(100) Cd3Hg2Te5 surface (I-4m2, no. 119), 9.2 Å film
functional: PBEsol
theoretical bandgap: 0.93 eV

Sn2SiGe (Imm2)
functional: PBE
theoretical bandgap: 0.00 eV

Bi2InSbS2Te4, Pb substituting for Bi (site 2 of 2) in a sheet, 1 in 4
functional: PBE
remark: doubtful: the moment doesn't fit the electron count, so bands are partly filled on this k-mesh
net spin magnetic moment per cell: 0.868 μ_B
max. atomic spin moment ms: 0.053 μ_B

(001) MnFeGaAs surface (P21, no. 4), 14.0 Å film
functional: LDA
total magnetic moment per atom: 0.91 μ_B/atom

(10-10) wurtzite gallium(III) nitride surface, 8.3 Å film
functional: HSE06@PBE
electron affinity (EA): 3.71 eV
expt.: electron affinity 4.06 eV ((10-10) face, scanning tunnelling spectroscopy in vacuum)

(010) SiGe2N4 surface (P21/m, no. 11), 7.6 Å film
functional: WC
remark: doubtful: it includes the strain energy of another functional's geometry
surface energy: 2.32 J m-2

HfTiMo2Si4 (Pm, no. 6), neutral hafnium-on-titanium antisite (HfTi), 32-atom cell, from the pure elements
functional: SevenNet-0 (machine-learned potential)
formation energy E_f: 0.42 eV

B2NP (R3m, no. 160)
functional: PBE
theoretical bandgap: 0.27 eV

Ga2TeSe (R3m, no. 160), ultrathin sheet, 1 layer
functional: PBE+D3(BJ)
remark: doubtful
electron affinity (EA): 3.81 eV

Mg2GeSiN4 (Pc, no. 7)
functional: LDA
unit-cell parameter a: 5.048 Å
unit-cell edge length b: 6.499 Å
unit cell dimension c: 5.345 Å

chalcopyrite copper aluminum sulfide (I-42d, no. 122), gallium substituting for aluminum (GaAl), 1 in 8
functional: PBE
theoretical largest Eg near the Fermi energy: 1.405 eV
theoretical E_LUMO − E_HOMO: 1.405 eV
expt.: undoped CuAlS2 (chalcopyrite, I-42d): band gap 3.49 eV

V2MoWO8 (P1, no. 1)
functional: revPBE
near-Fermi-level density of states (DOS, window half-width ≈ 0.4 eV): 0.461 states/eV per atom
spin polarisation of the electronic states near the Fermi level: 42.36 %
max. atomic spin moment ms: 1.662 μ_B

Cd6SSe5 (R3, no. 146)
functional: r2SCAN+D3(BJ)-ATM
theoretical largest Eg near the Fermi energy: 1.197 eV
theoretical E_LUMO − E_HOMO: 1.197 eV

Cs3RbAu7Sn2 (R3m, no. 160)
functional: PET-OMat-S (machine-learned potential)
volume: 32.7 A^3/atom

Al6P3As2Sb (C2, no. 5)
functional: HSE03
theoretical minimum direct energy gap: 1.668 eV

monoclinic lanthanum tantalate, molybdenum substituting for tantalum (MoTa), 1 in 4
functional: PBE
net spin magnetic moment per cell: 1 μ_B